Computed values

According to r²SCAN+U, trigonal La8Cu8MnO17 (P3m1, no. 156) has a maximum magnetic moment on an individual atom of 3.96 μB, a μ_0M_s of 0.00 T and a ferromagnetic stabilization energy relative to the lowest competing magnetic order of -18 meV per magnetic atom.
At the r2SCAN level, Sc11ZrCo7B16 (P6/mmm) (remark: the magnetic order is undecided) shows a maximum magnetic moment on an individual atom of 1.67 μB, a μ_0M_s of 0.28 T, a modulus of the electron spin polarization P(E_F) of 12 % and a ferromagnetic stabilization energy relative to the lowest competing magnetic order of 0.0 meV per magnetic atom.
When MnCuAs (tetragonal Cu2Sb type, P4/nmm) is measured, the ordered moment is 3.6 μB (film, for Mn, 300 K, neutron diffraction). According to r2SCAN, tetragonal MnCuAs has a maximum magnetic moment on an individual atom of 3.97 μB, a μ_0M_s of 0.00 T, a modulus of the electron spin polarization P(E_F) of 0.00 % and a ferromagnetic stabilization energy relative to the lowest competing magnetic order of -155 meV per magnetic atom.
At the r2SCAN level, cubic MgFe3CuAs4 (P-43m, no. 215) shows a maximum magnetic moment on an individual atom of 3.33 μB, a μ_0M_s of 0.00 T and a ferromagnetic stabilization energy relative to the lowest competing magnetic order of -346 meV per magnetic atom.